When Tl2SeO4 (Pnma) is calculated with hybrid DFT (HSE06) (remark: it relaxed far from the starting structure), the volume per atom is 20.3 Å³ per atom. In the lab, it shows a volume of 18.84 Å³/atom (291 K, diffraction). When Ba₂ZrS₄ (I4/mmm) is calculated with BEEF-vdW, the volume per atom is 28.4 Å³ per atom. When CsCdInTe₃ (C2/c) is calculated with MS2, the volume per atom is 40.7 Å³ per atom. In experiments on it, the volume is 39.58 Å³/atom (293 K, diffraction). When Pd₂In₃ (P3̄m1) is calculated with rVV10, the volume per atom is 21.2 Å³ per atom. We ran BLYP on La₄FeSb₂Se₁₀ (Pbcm) and found that its volume per atom is 27.9 Å³ per atom. Measurements on La4FeSb2Se10 (Pbcm) find a volume of 25.19 Å³/atom (293 K, diffraction). When fcc Ag is calculated with DFT (r2SCAN), the volume per atom is 17.3 Å³ per atom. In experiments on Ag (Fm-3m), the volume is 17.06 Å³/atom (diffraction). When Zn3As2 (P42/nmc) is calculated with PBE+D3, the volume per atom is 20.1 Å³ per atom. In the lab, it shows a volume of 20.33 Å³/atom (diffraction). We ran BEEF-vdW on ZnGa₂O₄ spinel and found that its volume per atom is 10.9 Å³ per atom. When filled skutterudite LaRu₄P₁₂ is calculated with r²SCANh, the volume per atom is 15.4 Å³ per atom. When α-Cd₃As₂ (I4₁/acd) is calculated with revTPSS, the volume per atom is 25.5 Å³ per atom. Experimentally, it has a volume of 25.36 Å³/atom (100 K, diffraction). When NaAlGe (P4/nmm) is calculated with B3LYP, the volume per atom is 21.9 Å³ per atom. When it is measured, the volume is 21.46 Å³/atom (diffraction). When rutile FeF₂ is calculated with r²SCAN+D3 (remark: D3 may have made this false), the volume per atom is 11.9 Å³ per atom. In the lab, it shows a volume of 12.16 Å³/atom (diffraction). When Li₂B₄O₇ (I4₁cd) is calculated with DFT-LDA, the volume per atom is 8.5 Å³ per atom. Experiment gives it a volume of 8.85 Å³/atom (diffraction). When CeRu₄P₁₂ (Im3̄) is calculated with r²SCAN0, the volume per atom is 15.1 Å³ per atom. When KAg2SbS3 (P-1) is calculated with MS2, the volume per atom is 24.7 Å³ per atom. As measured, it has a volume of 24.70 Å³/atom (293 K, diffraction). When L12 TaRh3 (Pm-3m) is calculated with HSE06+D3, the volume per atom is 13.8 Å³ per atom. As measured, it has a volume of 14.38 Å³/atom (diffraction). We ran r²SCAN, at 300 K with vibrations on diamond cubic Si and found that its volume per atom is 20.3 Å³ per atom. In the lab, it shows a volume of 20.02 Å³/atom (diffraction). When orthorhombic GeS is calculated with DFT (r2SCAN), the volume per atom is 22.1 Å³ per atom. Experimentally, it has a volume of 20.48 Å³/atom (diffraction). We ran vdW-DF3-opt2 on Ti3AlC2 (P63/mmc) and found that its volume per atom is 12.6 Å³ per atom. We ran DFT-LDA on tetragonal CeC₂ (I4/mmm) and found that its volume per atom is 14.0 Å³ per atom. In experiments on it, the volume is 16.21 Å³/atom (diffraction). When OsSe₂ (Pa3̄) is calculated with rVV10, the volume per atom is 18.9 Å³ per atom. In the lab, it shows a volume of 17.52 Å³/atom (diffraction). When double perovskite Ba₂YbTaO₆ is calculated with r²SCAN+rVV10, the volume per atom is 14.7 Å³ per atom. Experimentally, Ba2YbTaO6 (Fm-3m) has a volume of 14.77 Å³/atom (diffraction). When perovskite SmScO₃ is calculated with PBE0, the volume per atom is 12.6 Å³ per atom. In the lab, it shows a volume of 12.70 Å³/atom (diffraction). We ran RPBE on BaGa2Si2O8 (C2/c) and found that its volume per atom is 15.8 Å³ per atom. As measured, it has a volume of 14.66 Å³/atom (diffraction). When Cs₂ZnGe₃Te₈ (P2₁2₁2₁) is calculated with revPBE+D3, the volume per atom is 34.6 Å³ per atom. Measurements on it find a volume of 35.86 Å³/atom (293 K, diffraction). When tetragonal TlInSe₂ is calculated with optB86b-vdW, the volume per atom is 28.0 Å³ per atom. Experiment gives TlInSe2 (I4/mcm) a volume of 27.77 Å³/atom (diffraction). When Ni2TiSn (Fm-3m) is calculated with vdW-DF-cx, the volume per atom is 13.8 Å³ per atom. Experimentally, Ni2TiSn (Fm-3m) has a volume of 14.11 Å³/atom (diffraction). We ran BEEF-vdW on thenardite-type Cd₂SiO₄ and found that its volume per atom is 13.2 Å³ per atom. When CsHoZnTe₃ (Cmcm) is calculated with r²SCAN+D3, the volume per atom is 35.4 Å³ per atom. Experimentally, it has a volume of 35.31 Å³/atom (153 K, diffraction). We ran BEEF-vdW on LiFePO4 (Pnma) and found that its volume per atom is 10.8 Å³ per atom. In experiments on LiFePO4 (Pnma), the volume is 10.41 Å³/atom (293 K, diffraction). We ran vdW-DF-cx on xenotime TbPO₄ and found that its volume per atom is 12.1 Å³ per atom. As measured, it has a volume of 12.19 Å³/atom (diffraction). We ran r²SCAN+D4 on A15 Mo₃Ga and found that its volume per atom is 14.9 Å³ per atom. When it is measured, the volume is 15.05 Å³/atom (35 K, diffraction).